First-principles data

formula, symmetry, system, functional, remark, result, experiment
MgZrRuRh, #216, -, PET-OMat-S (machine-learned potential), -, shear modulus (VRH average) 63.06 GPa; polycrystalline Young's modulus (Hill) 165.5 GPa; single-crystal elastic constant C11 226.3 GPa; single-crystal elastic constant C12 107.0 GPa; single-crystal elastic constant C44 65.42 GPa; Hill-averaged Poisson ratio 0.312, -
Mg3Zn4O7, #160, "+3% (0001) biaxial strain, out-of-plane dimension fixed", r²SCAN, -, strain energy per atom 20.63 meV per atom; mean biaxial stress (tension positive) 8.780 GPa, -
Al3N2As, #119, -, HSE, without LO-TO splitting, highest optical phonon frequency at Γ 651 cm⁻¹, -
RuAg4, R-3m, on the lattice of RuPt4, r2SCAN+rVV10, doubtful, total magnetic moment per atom 0.25 Bohr magnetons per atom, -
Zr2CO, R-3m, -, GGA-PBEsol, -, atomic volume 12.3 Å^3/atom, -
CoGeSTe, Cm, on the lattice of SnGeSTe, GGA-PBEsol, -, electronic density of states near the Fermi level (within about 0.2 eV) 0.651 states/eV per atom; spin polarization near the Fermi level -60.75 %; maximum spin magnetic moment on a single atom 1.535 μB, -
Hg4S2SeTe, I-42m, -, vdW-DF-C09, -, atomic volume 28.8 Å^3/atom, -
Al3Ga3P4As2, #156, -, r²SCAN, -, harmonic mean of the directional hole effective masses 0.279 m0; shear modulus (VRH average) 52.06 GPa; polycrystalline Young's modulus (Hill) 129.6 GPa; single-crystal elastic constant C11 163.4 GPa; single-crystal elastic constant C12 50.02 GPa, -
FeGa, #63, -, r²SCAN, not the ground state, electronic density of states near the Fermi level (within about 0.2 eV) 0.423 states/eV per atom; average vF 4.884 10⁵ m/s; spin polarization near the Fermi level -38.31 %; maximum spin magnetic moment on a single atom 2.546 μB, -
Cd2GeO4, #12, -, r2SCANh, -, atomic volume 11.5 Å^3/atom, Cd2GeO4 (Pnma): volume 13.54 Å³/atom (diffraction)
BePbS2, #12, -, r²SCAN, doubtful: it relaxed to a cell whose proportions differ from the given one's by over 8%, harmonic mean of the directional hole effective masses 0.508 m0, -
V3Te2, #139, -, rVV10, -, bulk modulus K 59 GPa, -
MgZr3N4, #139, -, OFR2, -, atomic volume 11.6 Å^3/atom, -
TaIr, Pnma, -, HSE12s+SOC, -, electronic density of states near the Fermi level (within about 0.2 eV) 0.295 states/eV per atom, -
Sr2AgAuO4, #12, under biaxial strain of +1% in the (100) plane, PBEsol+D3(BJ), -, strain energy per atom 1.027 meV per atom; mean biaxial stress (tension positive) 1.333 GPa, -
Ba3SrAg4P2As2, #8, -, PET-OMat-S (machine-learned potential), -, shear modulus (VRH average) 29.29 GPa; polycrystalline Young's modulus (Hill) 72.96 GPa; maximum zone-centre phonon frequency ω_max of the modelled cell 245.9 cm⁻¹; Sr2Ag2PAs–Ba2Ag2PAs mixing energy (P-6m2 endmembers as reference) 3.601 meV per atom; Hill-averaged Poisson ratio 0.245; polycrystalline longitudinal elastic wave velocity vl 3.843 km/s, -